First-principles data

When a 2D sheet of WSeTe (two layers, parallel, Te over a hollow) is calculated with rVV10 (remark: doubtful), the ionization potential (IP) is 5.4 eV. When Ti2PdPtGeSi (space group No. 115) (2 + 2 superlattice) is calculated with PET-MAD-S 1.6+D3(BJ) (machine-learned potential), the elastic modulus C44 is 80.68 GPa, the ν_VRH is 0.321, the polycrystalline longitudinal elastic wave velocity vl is 5.460 km/s, the vt (polycrystal) is 2.802 km/s and the θD from elastic constants is 364.9 K. We ran SCAN on Be4CuCd (space group No. 216) (remark: doubtful) and found that its electronic DOS in a window of about ±0.4 eV centered on the Fermi energy is 0.145 states/eV per atom. When Cd2ZnHgSe2Te2 (space group No. 7) (2 + 2 superlattice) is calculated with DFT-PBE, the average distance from Hg to its 4 nearest neighbors is 2.809 angstrom and the average distance from Zn to its 4 nearest neighbors is 2.622 angstrom. When a 2D sheet of InS (two layers, turned 180°, S over In) is calculated with PBE+D3(BJ), the ionization potential (IP) is 6.1 eV. When RuFe2 (space group No. 69) is calculated with DFT-PBE, the net spin moment is 1.9 μB per atom. When a 2D sheet of NbS2 is calculated with MACE-MPA-0 (machine-learned potential) (remark: doubtful: it includes the strain energy of another functional's geometry), the ΔHf is -1.0 eV/atom. When a 2D sheet of FeI2 (two layers, parallel, I over a deeper I) is calculated with rev-vdW-DF2, the calculated energy band gap is 0.0 eV. When a sheet of MoTe2 is calculated with DFT (LDA), the calculated energy band gap is 1.2 eV. We ran r²SCAN+rVV10 on a 2D sheet of PtClBr (two layers, parallel, Br over Br) (remark: doubtful) and found that its vacuum work function is 5.4 eV. We ran DFT-PBEsol on AgNbO3 (space group R-3c) and found that its calculated energy band gap is 1.1 eV. Experiment gives AgNbO3 (phase not stated) a band gap of 2.9 eV. We ran DFT-PBE on YNiIr (space group No. 28) (2 + 2 superlattice) and found that its electronic DOS in a window of about ±0.4 eV centered on the Fermi energy is 0.766 states/eV per atom. When YAuGe (space group P63mc) is calculated with DFT-r2SCAN, the length of lattice vector a is 4.420 angstrom, the unit cell dimension c is 7.415 angstrom, the D_calc is 9.491 g cm⁻³, the average distance from each atom to its closest neighbor is 2.735 angstrom and the average distance from Ge to its 10 nearest neighbors is 2.997 angstrom. Measurements on YAuGe (P63mc) find a = 4.41, c = 7.309 Å (diffraction). When LaGaO3 (space group No. 221) is calculated with DFT-PBEsol, the D_calc is 7.364 g cm⁻³, the average distance from each atom to its closest neighbor is 2.094 angstrom, the length of lattice vector a is 3.868 angstrom and the average distance from Ga to its 6 nearest neighbors is 1.934 angstrom. As measured, LaGaO3 (perovskite, Pnma) has a density of 7.208 g/cm³ (from unit-cell volume). We ran DFT-PBE on YScO3 (space group No. 156) (1 + 1 superlattice) and found that its hole eff. mass (directional harmonic avg.) is 0.906 m0. We ran r²SCAN+rVV10 on LuZr (space group No. 187) (1 + 1 superlattice) and found that its cell volume per atom is 25 Å3/atom.